Compound	Space group	Case	Method	Remark	Result	experiment
AlCu2GaO4	P-3m1, no. 164	-	DFT-HSE06	-	calculated band gap 2.9 eV	CuAl0.5Ga0.5O2 (alloy, R-3m): band gap 2.84 eV (optical absorption)
CaTa4O11	P6322	-	DFT-r2SCAN	-	electronic permittivity by r2SCAN 4.74	-
Ti8N5	P-4m2	pH: 0	a Pourbaix diagram (r2SCAN, with tabulated energies of ions and oxides)	-	driving force to decompose in water at pH 0 and 0.3 V 2.36 eV per atom; share of its atoms other than O and H that dissolve or leave as gas at pH 0 and 0.3 V 100 %; volume of the solids with oxygen that it turns into at pH 0 and 0.3 V, over its own 0.0	-
LiCuGa2Te4	I-4	(100) surface	DFT-r2SCAN	-	adsorption energy of whole CO2 in r2SCAN -0.44 eV	-
C2Sc2W	C2/c, no. 15	-	DFT-r2SCAN	-	net moment 0.0 μB/atom	-
NbSiTi2	P42/n, no. 86	-	DFT-r2SCAN	-	shear modulus 86 GPa; Young's modulus 218 GPa	-
In2Pt3	P63/mmc, no. 194	(0001) slab	DFT-r2SCAN	-	work function 4.8 eV	-
calcium pyrovanadate	P-1, no. 2	(001) slab	band alignment (HSE06, as a correction to r2SCAN)	about 0.3 eV less on a face of like energy	barrier for electrons from cubic SiC by HSE06 1.12 eV; limiting barrier from cubic SiC by HSE06 at the most stable face 1.12 eV	-
Cr3O8Tl	C2/m, no. 12	-	DFT-HSE06	-	calculated band gap 3.2 eV	-
AgCu3Ga4Se8	P1, no. 1	-	a search for surface states (r2SCAN+rVV10)	may differ on a face or cut of like energy	calculated reach of empty surface states into the gap 0.00 eV; calculated reach of filled surface states into the gap 0.00 eV; calculated part of the gap that surface states fill 0.00 eV	-
CaAu12	I4/mmm	(101) surface	DFT-r2SCAN	-	adsorption energy of whole H2 in r2SCAN -0.12 eV	-
Pt2Se3	R-3m, no. 166	(0001) slab	DFT-r2SCAN	-	adsorption energy of O by r2SCAN 2.52 eV; adsorption energy of CO by r2SCAN -0.03 eV; adsorption energy of O less that of CO by r2SCAN 2.547 eV	-
indium niobate	C2/m, no. 12	-	G0W0 with spin-orbit coupling	-	calculated band gap 5.5 eV	-
CaAlBi	P4/nmm	-	r2SCAN+rVV10	-	net moment 0.0 μB/atom	-
InNaTe4Zn2	I-42m, no. 121	-	r2SCAN+rVV10	-	shear modulus 11 GPa; Young's modulus 29 GPa	-
Co5Fe4	I4/mmm, no. 139	-	DFT-r2SCAN	-	energy of the cheapest swap of two unlike atoms 0.10 eV	-
InPtSr	Pnma, no. 62	-	DFT-r2SCAN	-	shear modulus 28 GPa; Young's modulus 74 GPa	-
Ir2PbSn2	P63/mmc	-	DFT-r2SCAN	-	volume 21 Å³/atom	-
Ag15Ga16S8Se24Tl	P1, no. 1	-	DFT-HSE06	-	volume 24 Å³/atom	-
Ir2OY6	C2/m, no. 12	-	DFT-r2SCAN	-	density 7.28 g/cm³; energy above competing phases 69 meV/atom; cohesive energy 5.83 eV/atom; states at Fermi level 0.68 per eV per atom	-
AlCdCuTe3	C2221, no. 20	(310) slab, against: InP	r2SCAN+rVV10	-	semilocal ionisation energy 5.04 eV; semilocal electron affinity 3.66 eV	-
In2SbS	P4/mmm	(110) surface	r2SCAN+rVV10	-	surface energy 0.3 J/m2	-
thallium tantalum selenide	I-43m, no. 217	-	DFT-HSE06	-	calculated least direct gap 2.78 eV	-
HfZr3	P63/mmc, no. 194	(20-21) slab	DFT-r2SCAN	on (20−21), nearest to Zr	barrier to splitting adsorbed H2O in r2SCAN 0.20 eV; transition-state energy for splitting H2O in r2SCAN -0.785 eV	-